Computed values

| formula | symmetry | case | expt. | method | result |
|---|---|---|---|---|---|
| Co2NiSi6 | I4/mmm | Cu substituting for Ni, 1 in 5 | - | DFT (PBE) | lattice parameter a 3.804 Å; cell length c 16.18 Å; mean dopant-site bond length (CN = 8) 2.396 Å; relative change in volume per atom 0.522 % |
| 2H-WS2 | P63/mmc | Nb substituting for W, 1 in 8 | - | rVV10 | lattice parameter a 3.241 Å; cell length c 12.34 Å; mean dopant-site bond length (CN = 6) 2.470 Å; relative change in volume per atom 0.522 % |
| chalcopyrite ZnSnAs2 | I-42d | - | a = 5.852, c = 11.705 Å (tetragonal) | DFT (r2SCAN) | lattice parameter a 5.864 Å; cell length c 11.77 Å |
| natrite (sodium carbonate) | - | - | a = 8.92, b = 5.245, c = 6.05 Å (single crystal, 295 K, single-crystal X-ray diffraction, on the paper's own axes) | DFT (r2SCAN) | lattice parameter a 8.812 Å; unit-cell edge length b 5.276 Å; cell length c 5.951 Å; β angle of the conventional unit cell 103.1 deg |
| Zr3SiO8 | Cmmm | - | - | DFT (r2SCAN) | lattice parameter a 6.628 Å; unit-cell edge length b 6.644 Å; cell length c 6.262 Å |
| BSb | F-43m | - | - | DFT (PBE) | lattice parameter a 5.280 Å; calculated density 5.981 g/cm3; mean distance to the closest neighbouring atom 2.286 Å; average bond length from Sb to its 4 closest atoms 2.286 Å |
| TiNbH4 | R-3m | Mo(Ti), 1 in every 4 substituted | - | DFT (PBEsol) | lattice parameter a 3.144 Å; cell length c 15.41 Å; mean dopant-site bond length (CN = 8) 1.896 Å; relative change in volume per atom -0.204 % |
| Mg2SnSiO6 | R3 | Ga(Si), 1 in every 4 substituted | - | DFT (PBEsol) | lattice parameter a 5.074 Å; cell length c 13.76 Å; mean dopant-site bond length (CN = 6) 1.996 Å; relative change in volume per atom 2.230 % |
| scandium aluminate (ScAlO3) | R32 | F(O) (next to 2 Al), with 8.33% fluorine | - | DFT (PBE) | lattice parameter a 5.171 Å; cell length c 13.64 Å; mean dopant-site bond length (CN = 2) 2.091 Å; relative change in volume per atom 1.809 % |
| W2MoGeSi5 | Fmm2 | - | - | DFT-LDA | lattice parameter a 4.524 Å; unit-cell edge length b 13.59 Å; cell length c 7.832 Å |
| Rb2Ca2AsSb | P4mm | Ba substituting for Rb (next to 4 As, 4 Ca, 4 Rb and 2 Sb), under +1.5% of biaxial strain in the (001) plane, 12.5% Ba | - | DFT (PBEsol) | lattice parameter a 5.292 Å; cell length c 8.053 Å; mean dopant-site bond length (CN = 14) 4.028 Å; relative change in volume per atom 0.032 % |
| TiRuO4 | Cmmm | N(O) (next to 2 Ru and 1 Ti), with 25% nitrogen | - | DFT (PBE) | lattice parameter a 6.563 Å; unit-cell edge length b 6.954 Å; cell length c 2.986 Å; mean dopant-site bond length (CN = 3) 2.056 Å; relative change in volume per atom 5.266 % |